At the r2SCAN+U level, Bi2NiO6 (Pbcn) shows a volume of 12.3 Å³ per atom.

At the rev-vdW-DF2 level, FeOCl-type titanium nitride iodide shows a volume of 20.8 Å³ per atom. In experiments on it, the volume is 20.68 Å³/atom (diffraction).

According to r2SCAN+U, KCr(TeO3)2 (R3) has a volume of 16.0 Å³ per atom.

At the hybrid DFT (HSE06) level, cadmium selenide (CdSe) (P42/mnm) shows a volume of 30.5 Å³ per atom. In experiments on CdSe (P63mc), the volume is 28.05 Å³/atom (diffraction).

At the DFT (r2SCAN) level, Pb4Sn2TaAsO13 (Pc) shows a volume of 13.7 Å³ per atom.

According to r2SCAN+rVV10, BiInSi2Te6 (R3) has a volume of 32.3 Å³ per atom.

At the HSEsol level, VWO4 (P-1) shows a volume of 10.3 Å³ per atom.

According to DFT (r2SCAN), Mg2GeO4 (Imma) has a volume of 10.3 Å³ per atom. Experiment gives Mg2GeO4 (Fd-3m) a volume of 10.01 Å³/atom (diffraction).

According to DFT (r2SCAN), Ge4Te5 (P-3m1) has a volume of 29.1 Å³ per atom.

According to DFT (r2SCAN), LaGdO3 (Pnma) has a volume of 15.8 Å³ per atom.

At the DFT (r2SCAN) level, LiMg4InSi (P4/mmm) shows a volume of 20.7 Å³ per atom.

According to DFT (r2SCAN), Cu3Ag (P4/nmm) has a volume of 12.9 Å³ per atom.

At the DFT (r2SCAN) level, Fe3Co3Ni2 (P4mm) shows a volume of 11.2 Å³ per atom.

According to DFT-PBEsol, LaPdAs (P63/mmc) has a volume of 21.6 Å³ per atom.

At the DFT (r2SCAN) level, Ca2Ni15Sb2 (R-3m) shows a volume of 13.3 Å³ per atom.

At the DFT (r2SCAN) level, ScTiCoNiAs2 (R3m) shows a volume of 15.2 Å³ per atom.